Formula, Space group, System, Functional, Remark, Result, observed
Sn3Ge, I-42d, -, DFT-PBEsol, -, theoretical bandgap 0.00 eV, -
rock-salt CsCl, Fm-3m, "(001) surface, 7.1 Å film", rVV10, -, ionisation energy 5.86 eV, CsCl (Pm-3m): ionisation energy 7.71 eV (photoelectric threshold)
Sc2BiO4Br, -, "(101) film, about 7 Å thick (on the ordered crystal's own axes), with Se for the outermost O", HSEsol, -, ionisation energy 6.89 eV, -
Mg4I3Br5, -, 2D form, PBE+D3(BJ), -, electron affinity χ 2.28 eV, -
TaNb3, Fm-3m, -, r2SCAN+rVV10, -, DOS within ~0.4 eV of EF 1.337 states/eV per atom, -
WTaS4, -, 2D form, DFT-PBE, -, work function Φ 5.83 eV, -
MnP-type NiSi, Pnma, "(100) surface, 5.1 Å film", DFT-PBE, -, specific surface energy 2.23 J m⁻², -
manganese metal, Fm-3m, -, MEAM (force field), -, volume 12.5 Å3/atom, "Mn (I-43m): volume 12.21 Å³/atom (298 K, diffraction)"
GaAlTeSe, -, 2D form, PBEsol+D3(BJ), doubtful: the cell and its end members may not have kept one structure, mixing enthalpy ΔH_mix with respect to Al2TeSe and Ga2TeSe in the same 2D structure -0.803 meV atom⁻¹, -
Zn6S4SeTe, P3m1, -, r2SCAN+D3(BJ), doubtful, theoretical largest energy gap near the Fermi level 0.735 eV, -
Ti2PBr, P-6m2, -, SevenNet-l3i5 (machine-learned potential), -, volume 16.6 Å3/atom, -
Li4NH, I41/a, "C substituting for N, 1 in 10", DFT-PBE, -, total spin moment ms of the cell 1 μB; largest local magnetic moment (spin contribution) 0.327 μB, -
6H-ZnS, P63mc, "(10-10) surface, 7.7 Å film", HSE06@PBE, -, theoretical minimum vertical band gap 2.064 eV, "bulk ZnS (6H, P63mc): band gap 3.84 eV"
α-sodium trioxovanadate(V), C2/c, "(001) surface plane, 5.6 Å film", DFT-PBE, -, average nearest-neighbour interatomic distance 1.817 Å; film thickness (nucleus to nucleus) 6.024 Å; minimum atomic pair distance r_min 1.611 Å, -
ZnLi6Cl8, Fm-3m, "Cl_i⁰ defect, 30-atom cell, from the pure elements", MACE-MPA-0+D3(BJ) (machine-learned potential), -, E_form 1.71 eV, -
NbP, I41md, "(110) surface, 8.2 Å film", DFT-PBE, -, electron affinity χ 3.78 eV, -
W3ZrHf2N6, P-6, "V_W⁰ defect (6-fold site), 36-atom cell, from the pure elements", DFT-PBEsol, -, E_form 2.61 eV, -
BaSrTi2O6, R3m, -, rigid-ion Morse (force field), doubtful, highest Γ-point phonon frequency of the simulation cell 808.3 1/cm, -
rutile titania (001) surface, -, 5.8 Å film, DFT-PBEsol, -, theoretical minimum vertical band gap 2.830 eV, "bulk TiO2 (rutile, P42/mnm): smallest direct gap 3.2 eV"
PtTe, R-3m, "Sb_Te defect, 1 in 14", rev-vdW-DF2, -, DOS within ~0.4 eV of EF 0.469 states/eV per atom, -
Be2Li2GeS, P4mm, "V_Ge⁰ defect, 24-atom cell", DFT-HSE06, -, theoretical electronic gap between occupied and empty levels 0.000 eV, -
In3AlP2Sb2, Cm, -, PET-MAD-S 1.6 (machine-learned potential), -, vL (polycrystal) 4.284 km s⁻¹; polycrystalline transverse sound velocity 2.333 km s⁻¹; elastic Debye temperature θD 253.2 K, -
Nb4C5, I4/m, -, DFT-PBE, -, volume 12.3 Å3/atom, -
FeNiO2, P4/mmm, -, PW91, -, largest local magnetic moment (spin contribution) 3.674 μB, -
rock-salt lead(II) sulfide (001) surface, Fm-3m, 5.9 Å film, DFT-PBEsol, -, ionisation energy 4.40 eV, PbS (Fm-3m): ionisation energy 5 eV (photoemission threshold)
ZrRuP, P31m, "Cu substituting for Ru, 1 in 9", AM05, doubtful: it includes the strain energy of another functional's geometry, substitution energy E_sub 0.91 eV, -
In5GaTe2Se4, Cm, "sheet, 1 layer", HSE06@PBE, -, theoretical bandgap 1.74 eV, -
GaPd5As, P4/mmm, "Cd_Ga defect, 1 in 4", PET-OMAD-S (machine-learned potential), -, substitution energy E_sub 0.79 eV, -
PdPtSi2 (100) surface, Pmn21, 7.1 Å film, DFT-PBEsol, -, work function Φ 4.89 eV, -
CoReP, Pnma, -, PET-OMat-S (machine-learned potential), -, ΔHf -0.36 eV per atom, -
Ge5Si, Imm2, "(010) surface, 6.1 Å film, hydrogen-capped", GLLB-SC, -, theoretical minimum vertical band gap 2.151 eV, -
MgZnO2, P4/mmm, "(110) surface, 6.4 Å film", PBE+D4, -, theoretical bandgap 1.20 eV, Mg0.5Zn0.5O (alloy): band gap 4.5 eV (film)